MgBe(BH₄)₄ (P-4) was studied in r2SCAN+rVV10, where its density equals 0.99 g cm⁻³ and its E_coh equals 3.25 eV per atom.
Within hybrid DFT (HSE06), LaTaON₂ (lanthanum tantalum oxynitride) (I2₁2₁2₁) is found to have a calculated min. direct gap of 2.06 eV. In experiments on LaTaON2 (alloy, Imma), the band gap is 2.0 eV (optical measurement).
Within DFT (r2SCAN), NaNb₃O₆ (P6₃22) is found to have a magnetic moment of 0.0 μ_B/atom.
WO₃ (tungsten(VI) oxide) (P4/nmm) was studied in DFT (r2SCAN), where its incompressibility equals 166 GPa. Experimentally, WO3 (P21/c) has a bulk modulus of 27 GPa.
Cs₂PtBr₆ (cesium hexabromoplatinate) (P-3m1) was studied in r2SCAN+rVV10, where its ΔH_f equals -1.2 eV per atom.
PtIn (P2₁3) was studied in DFT (PBE), where its ΔH_f equals -0.4 eV per atom.
Within optB86b-vdW, TlInSe₂ (thallium indium diselenide) (Cmc2₁) is found to have a magnetic moment of 0.0 μ_B/atom.
Hf₃Ni₃Sb₄ (I-43d) was studied in DFT (PBE), where its cell volume per atom equals 19 Å³/atom.